DFT results

We ran vdW-DF on Al2GaPtCa (space group I4mm) and found that its ΔEf is -0.8 eV atom⁻¹.

We ran LDA on RhPt (space group R-3m) and found that its volume is 14 A^3/atom.

When ZrNbWN3 (space group P-3m1) is calculated with r²SCAN, the volume is 11 A^3/atom.

When TlKO2 (space group P6_3/mmc) is calculated with HSE06, the computed direct gap Eg,dir is 2.140 eV.

We ran HSE06 on PtZrGe2 (space group P4/nmm) and found that its computed band-gap energy is 0.0 eV.

When ScSbSeTe2 (space group C2/m) is calculated with PET-MAD-S 1.6+D3(BJ) (machine-learned potential), the bulk modulus B0 is 27 GPa.

We ran PBEsol on GaPt7 (space group Fm-3m) and found that its computed band-gap energy is 0.0 eV.

When CdO (space group P3m1) is calculated with r²SCAN, the volume is 16 A^3/atom. Measurements on CdO (Fm-3m) find a volume of 12.95 Å³/atom (diffraction).

We ran RS-DDH on ScNa2AsS4 (space group P2/m) and found that its computed direct gap Eg,dir is 2.532 eV.

We ran HSE06 on TaGe (space group P3m1) and found that its density of states within about 0.2 eV of the Fermi energy is 0.507 states/eV per atom.

When AlOs6Si (space group P4/mmm) is calculated with r²SCAN, the ΔEf is 0.3 eV atom⁻¹.

When ZnSn2PbSe2S2 (space group Cm) is calculated with PBEsol (remark: doubtful), the ε(0) is 34.

When Sn2Pb2Se2TeS (space group Cm) is calculated with vdW-DF2 (remark: doubtful), the directionally averaged hole effective mass (harmonic mean) is 0.249 mₑ.

When Pt3O8 (space group R-3) is calculated with HISS, the volume is 10 A^3/atom.

When Sr2GaNbO6 (space group Fm-3m) is calculated with r²SCAN, the ΔEf is -3.0 eV atom⁻¹.

We ran HSE06 on AlAuTe2 (space group I-42d) and found that its computed band-gap energy is 1.2 eV.